Simulation summary

## Bi2Mo3O12 in P21/c
DFT-r2SCAN results
formation enthalpy: -1.9 eV atom⁻¹

## Ti3O5(OH)2 (hydrogen trititanate) in C2/m, geometry: r2SCAN-rVV10
r²SCAN0 results
calculated minimum direct energy gap: 5.89 eV
experiment: Ti3O5(OH)2 (layered trititanate, C2/m): band gap = 3.65 eV (nanostructure, UV-vis diffuse reflectance)

## tetragonal Nb5Ge3
vdW-DF-cx results
average volume per atom: 16 Å³ per atom

## B2 nickel monoaluminide
revTPSS results
B_0: 178 GPa
experiment: bulk modulus = 166 GPa

## zinc blende cadmium telluride
BEEF-vdW results
transverse optical phonon frequency at the Γ point: 127 cm^-1
experiment: zone-centre TO phonon = 140 cm⁻¹ (cubic)

## PdCs2Se8 in I4_1/acd
DFT-r2SCAN results
calculated minimum direct energy gap: 1.44 eV

## Ag2NbS8P2 in Pnma
vdW-DF3-opt2 results
average volume per atom: 21 Å³ per atom
experiment: volume = 20.92 Å³/atom (diffraction)

## C15 Ru2La
PET-OMat (a learned potential that was trained on PBE), at its own relaxed structure and not DFT's results
average volume per atom: 19 Å³ per atom
experiment: volume = 19.05 Å³/atom (diffraction)

## orthorhombic perovskite sodium manganese trifluoride
PBE0 results
elastic modulus C33: 95.6 GPa
elastic modulus C44: 23.1 GPa
elastic modulus C66: 27.2 GPa

## orthorhombic cesium lead bromide, geometry: r2SCAN-rVV10
PBE0 results
calculated E_gap: 3.3 eV

## scheelite-type barium molybdate
PET-OMAD, Reuss's bound at 300 K, on a structure that the potential relaxed and DFT didn't results
B_0: 58 GPa
experiment: bulk modulus = 56 GPa (scheelite, high-pressure synchrotron powder X-ray diffraction)

## CuSiO3·H2O dioptase
optB88-vdW results
elastic modulus C33: 158 GPa
elastic modulus C44: 39.0 GPa
elastic modulus C66: 38.5 GPa

## MnI2 in P-3m1, on the r2SCAN+U+rVV10 structure
HISS results
calculated minimum direct energy gap: 4.17 eV
experiment: MnI2 (P-3m1): band gap = 4.4 eV (film, 1 layer, scanning tunnelling microscopy and spectroscopy)

## ErFeO3 orthoferrite
r²SCAN, with HSE06's ε∞ results
static ε_r: 28

## Rb4GeP4Se12 in Pca2_1, geometry: r2SCAN-rVV10
r²SCAN0 results
calculated minimum direct energy gap: 3.10 eV

## chalcopyrite zinc silicon phosphide in I-42d
DFT-r2SCAN results
high-frequency dielectric constant: 9.49
experiment: electronic permittivity = 9.26 (in the basal plane, 300 K, infrared reflectivity)

## PtAs2 (platinum diarsenide) in Pa-3
RPBE results
longitudinal acoustic velocity (v_L): 4.80 km s⁻¹
transverse speed of sound: 2.81 km s⁻¹
T_D: 346 K
experiment: Debye temperature = 325 K (approximate)

## olivine-type beryllium aluminate, using the r²SCAN-relaxed structure
HISS results
calculated minimum direct energy gap: 9.63 eV
experiment: band gap = 9.0 eV (single crystal, 300 K, estimate from VUV reflection and luminescence excitation spectra)

## chalcopyrite copper iron sulfide
vdW-DF-cx results
site-resolved spin magnetic moment of Fe: 2.81 μB
experiment: ordered moment = 3.85 μB (chalcopyrite, tetragonal, for Fe, powder neutron diffraction)

## tetragonal TlInSe2 in I4/mcm
PBE, Reuss's bound, as under hydrostatic pressure results
B_0: 22 GPa

## hexagonal gallium nitride, using the r²SCAN-relaxed structure
HLE17 results
calculated E_gap: 2.4 eV
experiment: band gap = 3.44 eV (hexagonal, 298 K)

## D03 GaFe3
MS2 results
B_0: 164 GPa

## PbCrO4 (lead chromate) in P2_1/c
optB88-vdW results
B_0: 51 GPa
experiment: bulk modulus = 57 GPa (powder, 295 K, X-ray diffraction in a diamond cell)

## zircon-type ScPO4 in I41/amd
vdW-DF3-opt2 results
remark: without LO-TO splitting
highest phonon wavenumber at q = 0 (without LO–TO splitting): 1049 cm^-1

## tetragonal TlInTe2 in I4/mcm
HSEsol results
lattice parameter a: 8.442 Å
unit-cell parameter c: 7.163 Å
experiment: a = 8.494, c = 7.181 Å (diffraction)

## VOCl (vanadium(III) oxychloride) in Pmmn
r²SCANh results
calculated minimum direct energy gap: 2.36 eV
experiment: band gap = 2.0 eV

## defect chalcopyrite zinc thiogallate in I-4
DFT (LDA) results
formation enthalpy: -0.8 eV atom⁻¹

## ZnCo2O4 in Fd-3m, on the r2SCAN+U structure
HLE17 results
calculated E_gap: 1.8 eV
experiment: ZnCo2O4 (Fd-3m): optical gap = 2.26 eV (film, optical transmission)

## rock salt europium telluride
AM05 results
remark: the same as without the splitting, since it is a metal in AM05
ω_max(Γ) with LO-TO splitting: 120 cm^-1
experiment: EuTe (phase not stated): zone-centre LO phonon = 145 cm⁻¹ (1.8 K, resonant Raman scattering)

## ZrLa2S5 in Pnma, using the r²SCAN-relaxed structure
G0W0@r²SCAN, plus r²SCAN's shift by spin-orbit coupling results
calculated minimum direct energy gap: 2.25 eV

## Mn2BaSb2 in I4/mmm
HSE06+D3 results
remark: D3 may have made this false
site-resolved spin magnetic moment of Mn: 4.33 μB
experiment: ordered moment = 3.83 μB (tetragonal ThCr2Si2-type, single crystal, for Mn, 6 K, single-crystal neutron diffraction)

## Cs3Cu2I5 in Pnma
revPBE results
remark: it relaxed far from the starting structure
lattice parameter a: 10.920 Å
cell length b: 12.097 Å
unit-cell parameter c: 15.711 Å
experiment: a = 10.147, b = 11.675, c = 14.386 Å (diffraction, on the paper's own axes)